Simulation summary

Q: What does r2SCAN-L give for pyrite-type RuSe$_{2}$?
A: The energy of formation is -0.47 eV per atom.
As measured, it has a formation enthalpy of -161.5 kJ/mol, or -0.5579 eV/atom (pyrite type, 298 K).

Q: What does RPBE give for A15 Cr3Ga in Pm-3n?
A: The energy of formation is -0.01 eV per atom.
As measured, it has a formation enthalpy of -47.1 kJ/mol (give or take 0.019, by high-temperature direct synthesis calorimetry).

Task: estimate the revPBE+D3 result for BaEr2CuO5 in Pnma.
Answer: energy of formation -2.72 eV per atom

Task: estimate the AM05 result for AlB2-type TiB$_{2}$.
Answer: energy of formation -1.13 eV per atom
In the lab, it shows a formation enthalpy of -70 kcal/mol (298 K).